Simulation summary

Q: What does r2SCAN meta-GGA give for Pt₂PdTe₄ (C2/m, no. 12)?
A: The bulk modulus K is 74 GPa.

Q: What does r2SCAN+rVV10 give for RbPbScBr6 (P-31c)?
A: The splitting of the top two valence bands is 0.00 eV.

Q: What does r2SCAN meta-GGA give for In₃PdBa (I4mm, no. 107)?
A: The E_f is -0.62 eV/atom.

Q: What does r2SCAN meta-GGA give for Ag2CuPt2O6 (C2/m)?
A: The energy above hull (E_hull) is 28 meV per atom, the cohesive energy per atom is 3.97 eV/atom, the crystal density is 8.25 g/cm³ and the ΔH_f (incl. SOC) is -0.526 eV/atom.

Task: estimate the r2SCAN meta-GGA result for YbB6 (Pm-3m).
Answer: interband contribution to ε_2 at 3 eV 6.5 and interband contribution to ε_2 at 5 eV 8.7

Task: estimate the r2SCAN+U result for Ce6TaO12 (R-3).
Answer: occupation n_2p per O atom 4.8 and occupied O 2p band centre relative to E_F -4.19 eV

Q: What does r2SCAN meta-GGA give for iridium-193 Mössbauer spectra of Ir₃Y₂Si₄ (Cmce, no. 64)?
A: The mean isomer shift δ with respect to metallic iridium is 0.30 mm/s.

Q: What does r2SCAN meta-GGA give for Sn₂FeY₆ (P6̄2m, no. 189)?
A: The mean Bader atomic volume of yttrium is 20.3 Å3, the mean Bader atomic volume of iron is 40.8 Å3 and the mean Bader atomic volume of tin is 44.8 Å3.

Task: estimate the r2SCAN meta-GGA result for CuBa₅ (Cm, no. 8).
Answer: PDOS(E_F) of barium 5d orbitals per eV per atom of Ba 0.53 and PDOS(E_F) of copper 3d orbitals per eV per atom of Cu 0.017

Task: estimate the r2SCAN meta-GGA result for Pd₃YSi (P4mm, no. 99).
Answer: Y-site V_zz 2.03 ×10²¹ V/m², asymmetry parameter η of the Y EFG tensor 0.00, Si-site V_zz -2.19 ×10²¹ V/m² and asymmetry parameter η of the Si EFG tensor 0.00

Q: What does r2SCAN+rVV10 give for In5Cl9 (R-3c)?
A: The electron density-of-states effective mass is 1.0 m_0, the effective density of states in the conduction band at 300 K is 2.5e+19 per cm³, the energy of the next conduction band above the lowest one is 0.22 eV, the hole effective mass is 4.2 m_0, the hole DOS mass m_dh is 10 m_0 and the N_V (300 K) is 8.1e+20 per cm³.

Q: What does r2SCAN meta-GGA give for ZrCdBi₂O₆ (R3, no. 146)?
A: The average electron effective mass is 0.87 m_0.

Q: What does r2SCAN meta-GGA give for Co₃Mn₃Si₂ (R3m, no. 160) (remark: metallic, and in good metals electrons carry most of the heat)?
A: The Wiedemann–Franz estimate of the electron thermal conductivity in PBEsol at 300 K is 4.9 W/m-K, the bulk/shear modulus ratio is 1.48, the compressional wave velocity is 6.55 km s⁻¹, the shear sound velocity is 3.90 km s⁻¹, the mean sound velocity v_m is 4.32 km s⁻¹, the Debye temperature θ_D is 574 K and the amorphous limit of the lattice thermal conductivity is 1.6 W/m-K.

Q: What does r2SCAN+rVV10 give for C₇H₁₅NO₁₀Zn (P1̄, no. 2)?
A: The average electron effective mass is 3.80 m_0.

Task: estimate the HSE06 hybrid DFT result for GdKSe₂ (R3̄m, no. 166).
Answer: calculated smallest valence-to-conduction band separation at the same k-point 2.76 eV

Task: estimate the r2SCAN meta-GGA result for Ga₅Ru₆Cr (Cmmm, no. 65).
Answer: resistivity–mean free path product along the worst axis 12.1 ×10⁻¹⁶ Ω m² and degree of spin polarization of the current -22 %

Q: What does r2SCAN+rVV10 give for SnGaBa₂As (P2₁/m, no. 11)?
A: The elastic stiffness constant C46 is -3.6 GPa.

Q: What does r2SCAN+U give for CrVO4-type iron phosphate?
A: The largest spin magnetic moment in an atom-centered sphere is 3.98 μB, the average spin splitting within 1 eV below the valence band maximum is 0.031 eV, the average spin splitting within 1 eV above the conduction band minimum is 0.004 eV and the energy by which the best altermagnetic configuration is favored over the best non-altermagnetic one is 2.6 meV per magnetic atom.
As measured, FePO4 (Pnma) has an ordered moment of 4.15 μB (for Fe, at 2 K, by neutron diffraction, on a powder).

Task: estimate the r2SCAN meta-GGA result for Cr₄As₃ (Cm, no. 8).
Answer: resistivity–mean free path product along the worst axis 114 ×10⁻¹⁶ Ω m²

Q: What does r2SCAN meta-GGA give for Mn₄NbTa₃ (Pmmm, no. 47)?
A: The PDOS(E_F) of tantalum 5d orbitals per eV per atom of Ta is 0.12, the PDOS(E_F) of niobium 4d orbitals per eV per atom of Nb is 0.16 and the PDOS(E_F) of manganese 3d orbitals per eV per atom of Mn is 0.22.

Q: What does r2SCAN+rVV10 give for HgSH (P2₁/c, no. 14)?
A: The closest H–S contact distance is 1.35 Å and the closest Hg–S contact distance is 2.46 Å.

Q: What does r2SCAN meta-GGA give for BaWTeO5F2 (P21/c)?
A: The splitting of the top two valence bands is 0.10 eV.

Q: What does r2SCAN meta-GGA give for Sn₄PdY₂ (Amm2, no. 38)?
A: The lightness in the CIE L*a*b* color space is 79, the a* coordinate in CIELAB color space is -1, the colour coordinate b* is 4 and the C* (CIELAB color) is 4.

Q: What does r2SCAN meta-GGA give for Ca2Pt4AuSi3 (P-4m2)?
A: The 400–700 nm absorption cross section per volume of a sphere in water in the small-particle limit is 25 μm²/μm³ and the 700–1350 nm absorption cross section per volume of a sphere in water in the small-particle limit is 5.7 μm²/μm³.